PZT 50/50 (Pb2ZrTiO6) in Pmm2, #25 by GGA-PBE => V/N 14.0 Å³ per atom
zincblende zinc selenide in F-43m, #216 by PBEsol+U => VRH shear modulus G 30.39 GPa, modulus of elasticity (Hill average) 79.04 GPa, C11 91.26 GPa, C12 53.48 GPa, C44 41.79 GPa; vs expt.: shear modulus = 29.1 GPa, Young's modulus = 67.2 GPa (cubic), C11 = 82.6 GPa (298 K), C12 = 51.5 GPa (cubic), C44 = 39.4 GPa (zincblende, Brillouin scattering)
GdPtHgZn in F-43m by r²SCAN (remark: doubtful: it includes the strain energy of another functional's geometry) => heat of formation -0.55 eV per atom
Au2 K1 Li1 S2 in Amm2, #38, +0.8% biaxial strain in the (001) plane by HSE06@PBE => calculated minimum direct band gap 2.998 eV
Al1 Ga1 La2 O6 in P4/mmm, #123, at 7.5 GPa by GGA-PBEsol => lattice parameter a 3.778 Å, lattice constant c 7.556 Å, theoretical density 7.244 g/cm³, average nearest-neighbor distance 2.028 Å, shortest La–neighbor distance in the first coordination shell 2.658 Å, longest La bond length in the first coordination shell 2.685 Å
Mo1 S2 Te2 W1, sheet, +4.8% biaxial strain in its plane by HSE06@PBE => calculated minimum direct band gap 1.129 eV
ordered GaTe0.5Se0.5 in P-6m2, #187, P-6m2 order with 5% unlike pairs by DFT-LDA (remark: doubtful: it includes the strain energy of another functional's geometry) => energy relative to the P-6m2 ordering with 30% unlike pairs -0.199 meV atom⁻¹
Cu2O in Pn-3m, +2.4% biaxial strain in the (001) plane, other dimensions held by GGA-PBEsol => average nearest-neighbor distance 1.859 Å, shortest Cu–neighbor distance in the first coordination shell 1.859 Å, longest Cu bond length in the first coordination shell 1.859 Å
TiTaNbCo9 in P4mm, +1.6% biaxial strain in the (100) plane by GGA-PBEsol => density of states N(E) averaged over approximately EF ± 0.4 eV 1.275 states/eV per atom
Nb1 O6 Pb2 Ru1 in P4/mmm, #123 by optB86b-vdW => net spin moment 0.11 Bohr magnetons per atom
antimony trisulfide (Sb2S3), sheet, -2% uniaxial strain in its plane, at right angles to a shortest lattice vector by GGA-PBEsol => E_strain 0.897 meV atom⁻¹, uniaxial stress (tension positive) -0.205 N/m
Co4 Mo1 Ti1 in F-43m, #216 by WC => density of states N(E) averaged over approximately EF ± 0.2 eV 1.746 states/eV per atom
W in Im-3m, -0.75% biaxial strain in the (110) plane by PET-MAD-S 1.6 (machine-learned potential) => V/N 15.8 Å³ per atom; vs expt.: unstrained W (Im-3m): volume = 15.85 Å³/atom (298 K, diffraction)
ordered GeSe0.5Te0.5 in P3m1, #156 by PET-OMat-S (machine-learned potential) => heat of formation -0.15 eV per atom
Ag1 Ge1 Y1 in P-62m, #189 by GGA-PBE => V/N 21.1 Å³ per atom
Ga1 Ge1 S4 Sb1 in I-4m2, #119 by PET-MAD-S 1.6 (machine-learned potential) => frequency of the lowest Γ-point optical mode (negative values denote imaginary frequencies) -168.1 cm⁻¹
cotunnite hafnium oxide, at 3 GPa by GGA-PBE => lattice parameter a 5.539 Å, b-axis lattice constant 3.312 Å, lattice constant c 6.474 Å, theoretical density 11.77 g/cm³, average nearest-neighbor distance 2.139 Å, shortest O–neighbor distance in the first coordination shell 2.129 Å; vs expt.: HfO2 (tetragonal, P42/nmc) at ambient pressure: density = 10010 kg/m³, or 10.01 g/cm³
H2 K1 O3 P1 Te1 in Cm, #8 by GGA-PBEsol => V/N 16.3 Å³ per atom
Lu1 Rb1 Se2 in R-3m, #166, +3% uniaxial strain along [0001] by GGA-PBEsol => calculated E_gap 1.67 eV
Ti2Pt2GeSi in P-4m2 by r²SCAN => V/N 17.2 Å³ per atom
MgCdTe2 in P3m1, -0.75% biaxial strain in the (0001) plane by GGA-PBEsol => V/N 33.5 Å³ per atom
ordered Sn0.5Si0.5O2 in P2, #3 by r²SCAN (remark: doubtful: it includes the strain energy of another functional's geometry) => heat of formation -2.23 eV per atom
EuLiO2 in R-3m by SevenNet-l3i5 (machine-learned potential) (remark: without LO-TO splitting) => top zone-centre optical mode 754 cm⁻¹
ordered Cd0.5Zn0.5Te in P-4m2, #115, -1.5% uniaxial strain along [100] by r²SCAN => V/N 31.3 Å³ per atom